formula; symmetry; case; theory; remark; result; experiment
DyZnPO; R-3m; -; r²SCAN; -; formation energy per atom -2.11 eV/atom; -
o-YMnO3; -; transition: either; HSE06 fit to orders; -; θ_CW (HSE06, fit to magnetic configurations) 34 K; Curie-Weiss temperature -67 K (orthorhombic, magnetic susceptibility)
GaTi3N2; P63/mmc; carbon interstitial defect; r²SCAN; -; "E_b of one added C atom -1.89 eV; V(host + one C atom) − V(host) 6.6 Å^3; difference in total cell magnetic moment (with minus without one interstitial C atom) 0.00 Bohr magnetons"; -
La3PdCl3; I4132; -; r²SCAN+rVV10; -; "ρ_calc 5.00 g/cm³; cohesion energy 4.85 eV/atom"; -
ordered Cd0.25Zn0.75Se; I-42m; -; r²SCAN+rVV10; -; formation energy per atom -0.80 eV/atom; -
Ca2SnO4; Pbam; -; r²SCAN+rVV10; -; cell volume per atom 12.9 Å³/atom; volume 13.02 Å³/atom (diffraction)
Ti20Ta4C12N; P-3m1; -; r²SCAN; -; "ρ_calc 6.37 g/cm³; cohesion energy 6.80 eV/atom; DOS at E_F 0.50 per eV per atom"; -
CdRh2O4; Fd-3m; -; r²SCAN+U; -; computed E_g 1.26 eV; -
Zn24Ga24PO24N23; Cm; -; r²SCAN; -; magnetic moment 0.00 μB/atom; -
K2Y4Cu4Se9; C2/m; -; an optimally tuned hybrid (PBE-based, with a spin-orbit correction); -; computed lowest direct band gap minus fundamental band gap from the optimally tuned hybrid 0.29 eV; -
Ta3GaN; Cmcm; (131) surface plane; the study of adsorption in HSE06+D4 (starting from r²SCAN's structures); on one of two sides that nearly tie; HSE06-D4 adsorption energy of OH -2.334 eV; -
Ni2Te4Br; Cmcm; -; r²SCAN+rVV10; the magnetic order is undecided; magnetic moment 0.14 μB/atom; -
InGa2AlO6; Pna21; (120) surface plane; r²SCAN; a learned potential puts a cut that couldn't be used 0.32 J/m² lower; "ionization energy (IE) calculated with a semilocal XC functional 7.78 eV; electron affinity (semilocal DFT) 4.64 eV"; -
Ir3Sn4; Pnma; -; r²SCAN; -; formation energy per atom -0.16 eV/atom; -
Ti2TaSi2; P4/mbm; -; r²SCAN with the RPA's correction; -; mean formation energy of a set of vacancies (RPA-corrected) 2.94 eV; -
BaAg3Te3; P63/m; (10-10) surface plane; r²SCAN; -; surface energy per unit area 0.29 J/m2; -
Ba3TaAs3O; Pnma; rhodium incorporated on the tantalum sublattice; r²SCAN+rVV10, against HSE06's band edges; -; "position of the defect's donor level below E_CBM 1.40 eV; acceptor level above the VBM 0.28 eV; distance of the deepest charge transition level from the closer band edge 0.59 eV; defect-related photoluminescence (PL) peak energy 0.79 eV; classical energy barrier to non-radiative capture at the defect 0.61 eV"; -
BaTeS3; Pnma; neutral sulfur vacancy, S-rich; r²SCAN; -; E_form 0.89 eV; -
BeGeN2; I-42d; -; r²SCAN; -; cell volume per atom 9.2 Å³/atom; -
TaAl; Cmmm; (100) surface; r²SCAN; -; surface energy per unit area 2.32 J/m2; -
Ho2In; P63/mmc; (10-12) surface; r²SCAN; -; surface energy per unit area 1.15 J/m2; -
Ho3Zr2Sb3; P63/mcm; -; r²SCAN+rVV10; -; bulk elastic modulus 92 GPa; -
PbSn2As2; R-3m; -; r²SCAN+rVV10; -; "shear modulus of elasticity 30 GPa; elastic modulus (E) 75 GPa"; -
Sc5N4; C2/m; -; GGA-PBEsol; -; "shear modulus of elasticity 129 GPa; elastic modulus (E) 309 GPa"; -